Simulation summary

Task: estimate the hybrid DFT (HSE06) result for Na2SrSnBr6 [R3].
Answer: volume 33.9 Å³/atom

Task: estimate the hybrid DFT (HSE06) result for HfTa2W3 [Amm2] (remark: doubtful: it includes the strain energy of another functional's geometry).
Answer: formation energy 0.07 eV/atom

Q: What does DFT (r2SCAN) give for Ru5Pt [P-62m]?
A: The density of states within about 0.2 eV of the Fermi level is 0.850 states/eV per atom, the Drude plasma energy (mean over directions) is 5.084 eV, the Drude plasma energy (in the basal plane) is 4.167 eV, the Drude plasma energy (along c) is 6.544 eV, the resistivity times mean free path, ρλ (mean over directions) is 9.258 10⁻¹⁶ Ω m² and the resistivity times mean free path, ρλ (in the basal plane) is 13.15 10⁻¹⁶ Ω m².

Q: What does DFT-PBEsol give for Ba2ZnH6 [P-3m1] (+1.2% biaxial strain in the (0001) plane)?
A: The volume is 13.0 Å³/atom.

Q: What does GLLB-SC give for Tl2ZrBr6 [C2/m] (remark: doubtful)?
A: The electron effective mass is 1.77 m_e.

Task: estimate the PET-OMat-S+D3(BJ) (machine-learned potential) result for CsKMg2SbAs [Imm2].
Answer: bulk modulus 23 GPa

Q: What does DFT (r2SCAN) give for Au2HgSiSSe3 [Cm] (remark: without LO-TO splitting)?
A: The highest zone-center phonon is 489 cm-1.

Q: What does DFT (r2SCAN) give for SrMgZnAl [F-43m] (at 1.5 GPa)?
A: The volume is 22.7 Å³/atom.

Task: estimate the PBEsol+DMFT result for Zr2MoPd [P4/mmm].
Answer: largest lasting moment of a d shell in the paramagnet 0.119 μB, largest instantaneous moment of a d shell 1.730 μB and mass enhancement of the quasiparticles 1.062

Q: What does DFT-PBEsol give for Ba3Ca4O7 [Immm]?
A: The formation energy is -2.72 eV/atom.

Q: What does HSE12s give for L10 iron platinum [P4/mmm] (+3% strain along [100], no Poisson relaxation)?
A: The density of states within about 0.2 eV of the Fermi level is 0.325 states/eV per atom, the spin polarisation near the Fermi level is -43.23 %, the largest spin moment on one atom is 3.653 μB, the energy relative to the unstrained cell is 10.08 meV/atom and the uniaxial stress, positive in tension is 6.841 GPa.
Measurements on FePt (P4/mmm) find an ordered moment of 2.8 μB (for Fe, by neutron diffraction, on a bulk sample).

Q: What does optB88-vdW give for MoPt3Cu2 [P4/mmm]?
A: The volume is 14.4 Å³/atom.

Task: estimate the DFT (r2SCAN) result for SrMg2F6 [P-31m].
Answer: calculated band gap 7.99 eV

Q: What does DFT (r2SCAN) give for alpha-elemental tin (+1.5% isotropic strain within the (001) plane)?
A: The density of states within about 0.2 eV of the Fermi level is 0.038 states/eV per atom, the energy relative to the unstrained cell is 3.308 meV/atom and the mean in-plane stress, positive in tension is 0.972 GPa.

Q: What does PBEsol+D3(BJ) give for CdAlSbSe [R3m] (-1% isotropic strain within the (0001) plane)?
A: The energy relative to the unstrained cell is 1.998 meV/atom and the mean in-plane stress, positive in tension is -1.073 GPa.

Q: What does MGGAC give for Si2GeSn [P3m1] (biaxially strained by -3% in the (10-10) plane, cell otherwise fixed)?
A: The density of states within about 0.2 eV of the Fermi level is 0.060 states/eV per atom.